Q: What does PBEsol give for rutile stannic oxide (P42/mnm)?
A: The atomic volume is 12.7 A^3/atom.
In experiments on it, the volume is 11.92 Å³/atom (diffraction).

Task: estimate the MACE-MPA-0 (machine-learned potential) result for LaCeBr6 (P-6) (+3% uniaxial strain along [0001]).
Answer: atomic volume 31.7 A^3/atom

Q: What does PET-OMat-S (machine-learned potential) give for Li3Mg3Ag2 (Amm2) (-1% (001) biaxial strain)?
A: The atomic volume is 18.4 A^3/atom.

Task: estimate the r2SCAN+D3(BJ)-ATM result for KLaHf2O6 (P4/mmm) (under 1.5 GPa).
Answer: atomic volume 13.7 A^3/atom

Task: estimate the MACE-MPA-0 (machine-learned potential) result for TaSbO5 (P2/m) (+0.8% biaxial strain in the (001) plane).
Answer: atomic volume 14.4 A^3/atom

Task: estimate the PET-MAD-S 1.6 (machine-learned potential) result for In4Ga3As3Sb4 (Cm) (under 1.5 GPa).
Answer: atomic volume 28.6 A^3/atom

Task: estimate the GFN1-xTB (tight binding) result for InAl3As4 (P-43m).
Answer: atomic volume 22.6 A^3/atom

Q: What does MACE-MPA-0+D3(BJ) (machine-learned potential) give for potassium bismuth sulfide (KBiS2) (Imma)?
A: The atomic volume is 25.5 A^3/atom.
As measured, KBiS2 (R-3m) has a volume of 27.18 Å³/atom (293 K, diffraction).

Task: estimate the PBEsol result for ZrTaTi2Si4 (Pmmm).
Answer: atomic volume 15.3 A^3/atom

Task: estimate the GFN1-xTB (tight binding) result for ordered Sn0.25Si0.75C (P3m1).
Answer: atomic volume 11.7 A^3/atom

Q: What does PBEsol give for ordered GaP0.5Sb0.5 (P-4m2)?
A: The atomic volume is 24.1 A^3/atom.

Task: estimate the PBE result for Cd2AgSn2 (I41/amd).
Answer: atomic volume 25.7 A^3/atom

Q: What does MACE-MPA-0 (machine-learned potential) give for Au2PdSn (Fm-3m)?
A: The atomic volume is 18.6 A^3/atom.

Task: estimate the PBEsol result for NbWCo6 (P-6m2) (+1.2% (0001) biaxial strain).
Answer: atomic volume 11.5 A^3/atom

Task: estimate the PBE result for Sc2TiAlO6 (P4/mmm).
Answer: atomic volume 10.6 A^3/atom

Q: What does r2SCAN+D3(BJ) give for InB7N8 (Imm2)?
A: The atomic volume is 10.3 A^3/atom.

Task: estimate the PBE result for CuInCr4S8 (F-43m).
Answer: atomic volume 18.5 A^3/atom

Q: What does PBEsol give for SiO2 (P6222) (-4.5% uniaxial strain along [1-100])?
A: The atomic volume is 13.6 A^3/atom.
Measurements on unstrained SiO2 (P6222) find a volume of 13.23 Å³/atom (diffraction).

Q: What does GFN1-xTB (tight binding) give for Ti5SiN8 (F-43m) (-1% (001) biaxial strain)?
A: The atomic volume is 9.1 A^3/atom.

Q: What does MACE-MPA-0 (machine-learned potential) give for Pt2NBr (P-4m2) (remark: doubtful: it relaxed to a cell whose proportions differ from the given one's by over 8%)?
A: The atomic volume is 17.4 A^3/atom.

Q: What does SevenNet-0 (machine-learned potential) give for SrAg4AsBi (R3m)?
A: The atomic volume is 23.6 A^3/atom.

Q: What does PBEsol give for ordered Ta1.5Nb0.5Se5 (Cm)?
A: The atomic volume is 27.5 A^3/atom.

Q: What does rev-vdW-DF2 give for ScNbS4 (P2/m) (+0.75% (100) biaxial strain)?
A: The atomic volume is 20.8 A^3/atom.

Task: estimate the PBE+D3(BJ) result for ordered Ga0.75Al0.25N (Cm).
Answer: atomic volume 11.4 A^3/atom